GGA-PBEsol run on TiW2 (space group No. 69) finished: volume = 15.7 Å³ per atom
r²SCAN run on Ge2BiSbTe5 (space group No. 8) finished: volume = 32.9 Å³ per atom
PET-MAD-S 1.6 (machine-learned potential) run on BaSr4 (space group No. 166) finished: volume = 57.5 Å³ per atom
vdW-DF-cx run on B11 TiCu finished: volume = 13.9 Å³ per atom; vs experiment: volume = 14.22 Å³/atom (diffraction)
PET-OMAD-S (machine-learned potential) run on InGaN2 (space group I-42d) finished: volume = 13.3 Å³ per atom
SCAN run on CsScCl3 (space group No. 221) finished: volume = 27.0 Å³ per atom; vs experiment: CsScCl3 (P63/mmc): volume = 28.28 Å³/atom (diffraction)
r²SCAN run on Sr3NBi (space group No. 221) finished: volume = 28.6 Å³ per atom
SevenNet-0 (machine-learned potential) run on KCaCO3F (space group No. 187) finished: volume = 14.9 Å³ per atom; vs experiment: volume = 14.34 Å³/atom (295 K, diffraction)
PET-OMAD-S (machine-learned potential) run on In2Al2As3Sb (space group No. 38) finished: volume = 26.9 Å³ per atom
PET-OMAD-S (machine-learned potential) run on L12 hafnium trialuminide (space group No. 221) finished: volume = 16.7 Å³ per atom
SevenNet-l3i5 (machine-learned potential) run on Li2SiGeTa2O10 (space group No. 5) finished: volume = 12.7 Å³ per atom
optB88-vdW run on Cd4S3Se (space group No. 8) finished: volume = 27.2 Å³ per atom
r2SCAN+D3(BJ)-ATM run on GaI3O9 (space group No. 173) finished: volume = 14.5 Å³ per atom; vs experiment: volume = 14.56 Å³/atom (290 K, diffraction)
LDA run on Ir2AlGa (space group No. 123) finished: volume = 13.3 Å³ per atom
GFN1-xTB (tight binding) run on Al3P2As (space group Imm2) finished: volume = 21.4 Å³ per atom
GGA-PBE run on Al2NP (space group No. 160) finished: volume = 15.4 Å³ per atom
r²SCAN run on InW (space group No. 221) finished: volume = 17.8 Å³ per atom
GGA-PBEsol run on AlVRe2 (space group No. 216) finished: volume = 14.0 Å³ per atom
GGA-PBE run on In4Sb3As (space group No. 215) finished: volume = 34.7 Å³ per atom
r2SCAN+D3(BJ) run on Al6Ga2Te3Se5 (space group No. 6) finished: volume = 27.1 Å³ per atom
MACE-MPA-0 (machine-learned potential) run on InBP2 (space group P-4m2) finished: volume = 18.0 Å³ per atom
r2SCAN+D3(BJ)-ATM run on Ba2ZrTiO6 (space group P4/mmm) finished: volume = 13.7 Å³ per atom
GGA-PBE run on SrPbHfZrO6 (space group No. 160) finished: volume = 14.6 Å³ per atom
MACE-MPA-0 (machine-learned potential) run on BaCaTi2O6 (space group No. 123) finished: volume = 12.4 Å³ per atom
PET-OMAD-S+D3(BJ) (machine-learned potential) run on CuI (copper(I) iodide) (space group No. 156) finished: volume = 23.5 Å³ per atom; vs experiment: CuI (F-43m): volume = 29.08 Å³/atom (diffraction)
MACE-MPA-0 (machine-learned potential) run on rutile tin dioxide (space group No. 136) finished: volume = 12.5 Å³ per atom; vs experiment: volume = 11.91 Å³/atom (diffraction)
GGA-PBEsol run on Ta12SnGeSi2 (space group Fm-3) finished: volume = 16.9 Å³ per atom
PET-OMAD-S (machine-learned potential) run on CsKAgSbCl6 (space group F-43m) finished: volume = 29.2 Å³ per atom
GGA-PBEsol run on In4B2As3P3 (space group No. 1) finished: volume = 21.2 Å³ per atom
GGA-PBEsol run on TaNbP2 (space group Pc) finished: volume = 15.5 Å³ per atom
GGA-PBEsol run on iridarsenite (iridium diarsenide) (space group No. 14) finished: volume = 17.4 Å³ per atom; vs experiment: volume = 17.34 Å³/atom (diffraction)
r²SCAN run on In2AlNP2 (space group No. 156) finished: volume = 20.4 Å³ per atom